| compound | symmetry | case | theory | remark | result | observed |
|---|---|---|---|---|---|---|
| TiNb7 | P2/m | - | SevenNet-0 (machine-learned potential) | without LO-TO splitting | ω_max(Γ) 154 cm^-1 | - |
| Ba2SrCo3O6 | P6322 | - | PBE+U | - | cell volume per atom 18.4 Å³/atom | - |
| ordered In0.8Al0.2P | Imm2 | - | GGA-PBE | - | cell volume per atom 25.1 Å³/atom | - |
| AlB2P3 | P-6m2 | - | PBEsol+D3(BJ) | doubtful: it includes the strain energy of another functional's geometry | ΔHf 0.10 eV atom⁻¹ | - |
| HfCrTiN3 | Imm2 | - | GGA-PBEsol | - | magnetization M 0.32 μB/atom | - |
| ZrTi2O6 | C2 | - | GGA-PBEsol | - | effective mass of electrons 1.23 m_0 | - |
| MgCdZnO3 | P3m1 | +2% biaxial strain in the (11-20) plane, other dimensions held | GGA-PBEsol | - | effective mass of electrons 0.18 m_0 | - |
| TiNb4Ru5 | P4/mmm | +3.6% shear strain between [001] and [100] | WC | - | density of states within about 0.2 eV of the Fermi energy 1.000 states/eV per atom | - |
| NiAs-type PtSn | - | -3% uniaxial strain along [11-20] | DFT-LDA | - | cell volume per atom 19.4 Å³/atom | unstrained PtSn (P63/mmc): volume 19.78 Å³/atom (diffraction) |
| InGaCuO4 | R3m | +0.75% uniaxial strain along [11-20] | r2SCAN+D4 | - | computed electronic band gap 0.00 eV | - |
| Sn2PtS5Se | Cm | +3% biaxial strain in the (100) plane | PBE+D3(BJ) | - | maximum distance from S to its first-shell neighbors 2.635 Å; strain perpendicular to the (100) plane -1.074 % | - |
| Li4Cl3Br | C2/m | +1.5% biaxial strain in the (001) plane | HSE06@PBE | - | computed smallest direct gap 6.763 eV | - |
| Sn2Ge2SeS2Te | Pm | Pm order with 44% unlike pairs | r²SCAN | doubtful: it includes the strain energy of another functional's geometry | relative energy taking the Pm atomic ordering with 67% unlike-species pairs as zero 5.049 meV per atom | - |
| CsPbFBr2 | P4/mmm | -2.25% uniaxial strain along [110] | DFT-LDA | - | cell volume per atom 32.2 Å³/atom | - |
| NaCuInS3 | Imm2 | - | MACE-MPA-0 (machine-learned potential) | without LO-TO splitting | ω_max(Γ) 310 cm^-1 | - |
| rubidium-intercalated graphite (RbC8) | - | -1.2% uniaxial strain along [010] | GGA-PBE | - | cell volume per atom 13.4 Å³/atom | - |